formula; space group; system; theory; result; measured
cubic Tl5Br13; F23, no. 196; -; r²SCAN+rVV10; formation energy per atom -0.47 eV atom⁻¹; -
Rb2HfF6; P-3m1; -; HSE06; calculated band gap Eg 9.66 eV; -
trigonal K4Cu4Sn5Sb7; P3m1, no. 156; non-spin-polarized; r2SCAN; mean atomic volume 31.0 A^3/atom; -
orthorhombic SrTaO2N (strontium tantalum oxynitride); Pmc21, no. 26; -; r²SCANh; calculated band gap Eg 2.28 eV; SrTaO2N (tetragonal perovskite, I4/mcm): band gap 2.1 eV (powder, diffuse reflectance)
orthorhombic CaMnO3 (calcium manganite); Pnma, no. 62; -; PBE; formation energy per atom -2.29 eV atom⁻¹; formation enthalpy -1238 kJ/mol (powder)
Ca2GaTaO6; P21/c; -; PBE; "ρ 6.00 g/cm^3; E_hull (compound itself excluded from the hull) 7 meV/atom; atomization energy per atom 6.09 eV atom⁻¹"; -
rhombohedral CdI2 (cadmium iodide); R3m, no. 160; -; r²SCAN+rVV10; net magnetic moment μ 0.00 μ_B/atom; -
rhabdophane-type lanthanum phosphate; -; -; r²SCAN+rVV10; calculated band gap Eg 5.66 eV; LaPO4 (P21/c): band gap 8.7 eV
RhSn; Pm-3m; -; r2SCAN; mean atomic volume 16.9 A^3/atom; RhSn (P213): volume 16.90 Å³/atom (diffraction)
D022 tantalum trialuminide; I4/mmm, no. 139; -; r2SCAN; net magnetic moment μ 0.00 μ_B/atom; -
rhombohedral PtTe; R-3m, no. 166; -; PBE; mean atomic volume 23.9 A^3/atom; volume 22.65 Å³/atom (diffraction)
orthorhombic TaFeSi; Pnma, no. 62; non-spin-polarized; r2SCAN; "ρ 11.14 g/cm^3; atomization energy per atom 6.24 eV atom⁻¹; density of states at the Fermi level 0.711 per eV per atom"; -
cubic Ba2MgMoO6; Fm-3m, no. 225; gap: G0W0; G₀W₀@r²SCAN; calculated Eg^dir (G0W0, no excitonic effects) 3.86 eV; -
Li8Co2O7; P-31m; no spin; r2SCAN; formation energy per atom -1.67 eV atom⁻¹; -
hexagonal Ra4BaS5; P63/mmc, no. 194; -; r²SCAN+rVV10; mean atomic volume 35.0 A^3/atom; -
tetragonal AcPd2; I41/amd, no. 141; -; r2SCAN; net magnetic moment μ 0.00 μ_B/atom; -